{"compound": "Ni2Pd4Cu3Sn3", "space_group": "P3m1", "method": "PBEsol", "calculated band gap [eV]": 0.0}
{"compound": "Fe2PdAl2B2", "space_group": "Cmmm", "method": "r2SCAN", "calculated band gap [eV]": 0.0}
{"compound": "CsBrF6", "space_group": "R-3m", "method": "PBEsol+D3(BJ)", "calculated band gap [eV]": 4.1}
{"compound": "Ti3PtS8", "space_group": "R-3m", "method": "HSE12s", "calculated band gap [eV]": 0.9}
{"compound": "BaLaCuS2Te", "space_group": "Cmcm", "method": "SCAN0", "calculated band gap [eV]": 2.4}
{"compound": "Pt4AgPdPb2", "space_group": "I4/mmm", "method": "HSE12s+SOC", "calculated band gap [eV]": 0.0}
{"compound": "CsGeSbI6", "space_group": "P-31c", "method": "HSE06", "calculated band gap [eV]": 3.0}
{"compound": "C20H13Br2As", "space_group": "P-1", "method": "HSE06+D3", "calculated band gap [eV]": 4.0}
{"compound": "L21 TiCu2Al", "system": "+2.4% isotropic strain within the (111) plane", "method": "PBEsol", "calculated band gap [eV]": 0.0}
{"compound": "NbIrSi", "space_group": "F-43m", "system": "cell parameters taken from NbIrGe", "method": "M06", "calculated band gap [eV]": 1.9}
{"compound": "Ir4Pt6Ni2CuAu3", "space_group": "P1", "system": "on the lattice of Co4Pt6Ni2CuAu3", "method": "HSE06", "calculated band gap [eV]": 0.0}
{"compound": "Nb2CoAl4", "space_group": "Cm", "system": "ferromagnetic", "method": "HSEsol", "calculated band gap [eV]": 0.0}
{"compound": "SrMg2NiF8", "space_group": "P2/m", "system": "spins up-up-down", "method": "HSE06", "calculated band gap [eV]": 6.4}
{"compound": "chalcopyrite CdGeAs2", "system": "-3.6% isotropic strain within the (100) plane", "method": "r2SCAN", "calculated band gap [eV]": 0.2, "observed": "unstrained CdGeAs2 (I-42d): band gap = 0.57 eV"}
{"compound": "Pb2FeNbO6", "space_group": "Fm-3m", "method": "HSE06", "remark": "not the ground state", "calculated band gap [eV]": 2.5, "observed": "PbFe0.5Nb0.5O3 (perovskite, Cm): band gap = 2.67 eV (ceramic)"}
{"compound": "BaAs2O4", "space_group": "R-3m", "method": "r²SCAN+D4", "calculated band gap [eV]": 2.6}